DFT results

PBEsol+DMFT predicts that PdTa2 (space group I4/mcm, no. 140) has a maximum dynamically screened moment of a d shell in the paramagnetic state of 0.013 μB, a largest unscreened (instantaneous) d-shell local moment of 0.891 μB and a ratio of the quasiparticle effective mass to the band mass of 1.005.
GGA-PBEsol gives Mo2B3 (space group Cmcm, no. 63) a volume of 9.2 Å³ per atom.
GGA-PBEsol gives RuPSe (space group P21/c) an effective mass of electrons of 1.31 m_e.
MACE-MPA-0 (machine-learned potential) gives Sc2AgCuS4 (space group I-4, no. 82) (superlattice, 1/1 stacking) a formation energy per atom of -1.12 eV atom⁻¹.
r²SCAN+D3(BJ) predicts that GeS2 (space group P42/nmc) has a volume of 22.1 Å³ per atom. In experiments on GeS2 (I-42d), the volume is 22.88 Å³/atom (diffraction).
TM gives RuBC (space group P21/m, no. 11) (superlattice, 2/2 stacking) a formation energy per atom of 0.31 eV atom⁻¹.
HSE06 hybrid DFT gives GaAlBeTe4 (space group I-4, no. 82) (superlattice, 1/1 stacking) a computed VBM–CBM gap of 1.62 eV.
r2SCAN meta-GGA predicts that Ni3Fe3C2 (space group P321, no. 150) (superlattice, 1/1 stacking) (remark: doubtful) has a volume of 10.0 Å³ per atom.
RPA@r²SCAN gives AuO (space group C2/m, no. 12) a formation energy per atom of 0.05 eV atom⁻¹.
HSE06 hybrid DFT gives CdAgScP2 (space group P3m1, no. 156) a formation energy per atom of -0.62 eV atom⁻¹.
SevenNet-l3i5 (machine-learned potential) predicts that InAuPt2 (space group I4/mmm, no. 139) has a C44 of 47.53 GPa, a largest normal-mode wavenumber at the simulation cell's Brillouin-zone center of 149.7 cm-1, an isotropic Poisson ratio (VRH) of 0.417, a longitudinal wave speed c_L in a polycrystal of 3.601 km/s, a transverse wave speed c_T in a polycrystalline solid of 1.355 km/s and a Debye temperature from elastic constants of 177.1 K.
PET-OMAD-S+D3(BJ) (machine-learned potential) gives ScHBr2 (space group P63/mmc, no. 194) a formation energy per atom of -1.64 eV atom⁻¹.
AM05 gives Al3Hf2 (space group Fdd2, no. 43) a near-Fermi-level density of states (DOS, window half-width ≈ 0.4 eV) of 0.522 states/eV per atom.
PET-MAD-S 1.6 (machine-learned potential) gives BGe2As (space group I-42d, no. 122) an incompressibility of 89 GPa.
PET-OMat-S (machine-learned potential) gives YZrCo2Al (space group Imm2) a formation energy per atom of -0.40 eV atom⁻¹.
optB88-vdW predicts that Fe2CoPt (space group P-6m2) has a total magnetic moment per atom of 1.84 μB per atom.
GGA-PBEsol gives ScCoBC (space group Pmm2) (1 + 1 superlattice) a mass per unit volume of 4.904 g/cc, an average nearest-neighbor distance ⟨d_NN⟩ of 1.839 Å, a unit-cell edge length a of 3.228 Å, a b lattice parameter of 4.577 Å, a lattice parameter c of 5.807 Å and an average C nearest-neighbor distance of 1.376 Å.
r2SCAN meta-GGA predicts that CdCu2GeSe2S2 (space group P-42m, no. 111) (superlattice, 2/2 stacking) has a directionally averaged hole effective mass (harmonic mean) of 0.260 m_e.
PET-OMat-S (machine-learned potential) predicts that Bi2Zn2Sr (space group I4/mmm, no. 139) has an incompressibility of 44 GPa.
SCAN+rVV10 gives CoTa2 (space group I4/mcm, no. 140) an optical reflectivity at a wavelength of 589 nm of 60.06 %, a n(589 nm) of 3.580, an imaginary part of the refractive index at 589 nm of 3.857, a n(193 nm) of 1.769 and an imaginary part of the refractive index at 193 nm of 2.625.
MACE-MPA-0 (machine-learned potential) gives Bi2In4NiCuPd2 (space group P3m1, no. 156) (superlattice, 1/1 stacking) a C44 of 18.66 GPa, an isotropic Poisson ratio (VRH) of 0.381, a longitudinal wave speed c_L in a polycrystal of 3.150 km/s, a transverse wave speed c_T in a polycrystalline solid of 1.381 km/s and a Debye temperature from elastic constants of 166.9 K.
HSE06 hybrid DFT predicts that NiFeTa3 (space group Cmmm, no. 65) (superlattice, 1/1 stacking) has a total magnetic moment per atom of 0.40 μB per atom.
GGA-PBEsol predicts that NiC (space group Cmcm) has a formation energy per atom of 0.55 eV atom⁻¹.
PET-OMAD-S (machine-learned potential) predicts that AlPd2Ti (space group P63/mmc, no. 194) has a volume of 15.6 Å³ per atom.
HSE06 hybrid DFT predicts that FeWTa2 (space group P4/mmm, no. 123) has a computed VBM–CBM gap of 0.00 eV.
GGA-PBEsol predicts that Y4PTeSe2 (space group P2/m) has a computed VBM–CBM gap of 0.00 eV.
r2SCAN meta-GGA gives Ir4CoPtNi2 (space group P-4m2) (2 + 2 superlattice) a formation energy per atom of 0.06 eV atom⁻¹.
rSCAN predicts that InTi2Hf2 (space group Pmmm, no. 47) (superlattice, 1/1 stacking) has a near-Fermi-level density of states (DOS, window half-width ≈ 0.4 eV) of 1.092 states/eV per atom.
HSE06 hybrid DFT predicts that CuAgCs2Te2 (space group P-6m2, no. 187) has a formation energy per atom of -0.75 eV atom⁻¹.
GW (G0W0@r²SCAN) predicts that indium monochloride (space group Fm-3m, no. 225) has a computed VBM–CBM gap of 2.27 eV.
GGA-PBEsol gives W2TiTa (space group Pmma, no. 51) (superlattice, 4/4 stacking) a near-Fermi-level density of states (DOS, window half-width ≈ 0.4 eV) of 1.110 states/eV per atom.
GGA-PBEsol gives NbMoB4 (space group P6/mmm) (2 + 2 superlattice) a formation energy per atom of -0.57 eV atom⁻¹.